First-principles data

[r2SCAN meta-GGA] Nb4NiGe (I422): magnetization M = 0.00 Bohr magnetons per atom
[r2SCAN meta-GGA] (0001) Sc6VO12 surface (R-3): E_surf = 0.81 J m⁻²
[r2SCAN meta-GGA] Y3Ni6Al2 (Im-3m): volume per atom = 15.9 A^3/atom [experimental value: volume 16.10 Å³/atom (diffraction)]
[r2SCAN meta-GGA] Ba2Ta5O9 (P4/mmm): theoretical E_gap = 0.00 eV
[HSE06, of the electrons alone, at long wavelengths] CaFe2O4-type BaDy2S4: birefringence magnitude = 0.062, n = 2.302
[r2SCAN meta-GGA] Cs3Bi7Se12 (Cm): volume per atom = 33.9 A^3/atom [experimental value: volume 33.29 Å³/atom (293 K, diffraction)]
[r2SCAN+rVV10] KSc5Se8 (C2/m): ΔHf = -1.95 eV per atom
[r2SCAN meta-GGA] BiAl2S4 (P4/nnc): volume per atom = 24.8 A^3/atom
[r2SCAN+U] MnPtSeO6 (P-31c): ρ = 7.09 g/cm³, energy above the convex hull of competing phases = 86 meV/atom
[r2SCAN meta-GGA] Sb3AsS6 (Pmc21): theoretical Kane parameter Ep for the transition across the lowest direct bandgap = 0.15 eV
[r2SCAN+rVV10] Bi4O5Cl2 (P21/c): incompressibility = 33 GPa
[r2SCAN meta-GGA] Ta2C (P-31m), (21-31) surface: E_surf = 3.31 J m⁻²
[HSE06 hybrid DFT] BeAl2S4 (I-42m): theoretical minimum direct energy gap = 4.00 eV
[r2SCAN meta-GGA] Li2Mg3Si2 (R3m): shear modulus of elasticity = 44 GPa, tensile modulus = 103 GPa
[HSE06 hybrid DFT] HgGe(PO4)2 (C2/m): ΔHf = -1.86 eV per atom
[r2SCAN meta-GGA] Au2TiIn (Fm-3m): volume per atom = 18.1 A^3/atom [experimental value: volume 17.38 Å³/atom (diffraction)]
[AMSET without the carriers' screening of phonons (r2SCAN's bands fitted to HSE06's, with spin-orbit coupling)] AgIn2PSe2 (I-4m2): electron mobility at 600 K (AMSET) = 411 cm² V⁻¹ s⁻¹, n-type PF_max at 600 K calculated with AMSET = 6.6 μW/(cm K²), AMSET-predicted Seebeck coefficient α at 600 K for 10¹⁹ cm⁻³ electron doping = -125 uV/K, ZT at optimal n-type doping (T = 600 K, assumed κL) = 0.31, μe (AMSET, 600 K, second-best axis) = 432 cm² V⁻¹ s⁻¹, polar optical phonon scattering rate of electrons in the pure crystal at 600 K = 36.4 per ps
[r2SCAN, from the optical spectrum] PdCu5Al2 (P4/mmm): Drude plasma frequency = 6.94 eV
[AMSET without the carriers' screening of phonons (r2SCAN's bands fitted to HSE06's, with spin-orbit coupling)] BiSc3S6 (P21/m): POP share of the total hole scattering rate at 900 K (pure crystal) = 99 %, best-to-worst-axis S²σ ratio at 900 K from AMSET, at the hole concentration that maximises the best-axis S²σ = 18.1, AMSET best-axis power factor S²σ at optimal hole doping at 900 K = 9.4 μW/(cm K²), σ (p = 10¹⁹ cm⁻³, 900 K, AMSET) = 3 S/cm, AMSET-calculated mobility at 900 K for a hole concentration of 10¹⁹ cm⁻³ = 2 cm² V⁻¹ s⁻¹
[r2SCAN, from the elastic constants] BaAl12O19 (P63mc): polycrystalline P-wave velocity VP = 9.43 km s⁻¹, S-wave velocity VS of the polycrystalline aggregate = 5.49 km s⁻¹, ΘD (elastic) = 857 K
[ensemble Monte Carlo (on r2SCAN's valleys corrected by HSE06, with an input set by hand)] ZnAl2S4 (Fd-3m), bands: hse06, direction: fastest, kelvin: 300, field: 100, length: 50, mass: 0.27 (remark: with an input chosen by hand): maximum of the electron velocity–field curve = 1.79 10⁷ cm/s, electric field to reach 90% of the maximum electron drift velocity = 120 kV/cm, field E_peak of maximum electron drift velocity = 170 kV/cm, electron drift velocity reduction from E_peak to 2E_peak = 24 %, electron drift velocity under an applied field of 100 kV/cm = 1.45 10⁷ cm/s, ensemble-averaged electron energy at a field strength of 100 kV/cm = 0.098 eV
[Boltzmann equation in PET-MAD, on a structure that the potential relaxed and DFT didn't] ScInTe3 (R3m), temperature: 300: direction-averaged lattice thermal conductivity at 300 K from the phonon BTE with a machine-learning interatomic potential = 4.49 W/(m·K), highest principal lattice thermal conductivity at 300 K from the Peierls–Boltzmann equation with a machine-learned force field = 6.11 W/(m·K), Boltzmann-transport lattice thermal conductivity κl along the poorest-conducting direction at 300 K from a machine-learned force field = 1.23 W/(m·K), κph anisotropy ratio (max/min, 300 K, MLFF + BTE) = 4.96, isotropic average of κl at 300 K in the absence of isotopic disorder (MLFF-based Boltzmann transport calculation) = 4.56 W/(m·K), mode-averaged relative phonon linewidth ⟨Γ/ω⟩ (MLFF + BTE, 300 K) = 1.18 %
[r2SCAN meta-GGA] CdBeS2 (Pna21): maximum longitudinal piezoelectric stress coefficient = 0.25 C/m2, d33,max = 2.9 pC/N, g33,max = 35.5 mV m/N, maximum shear-mode piezoelectric charge coefficient = 6.3 pC/N, hydrostatic piezoelectric coefficient dh = 0.7 pC/N, largest squared coupling factor of the longitudinal thickness mode = 0.5 %
[r2SCAN with independent particles and HSE06's gap, at 589 nm] 1T-hafnium disulphide (P-3m1): refractive-index anisotropy Δn at 589 nm (when below the direct energy gap) = 0.490, n at 589 nm (for ħω < direct Eg) = 3.07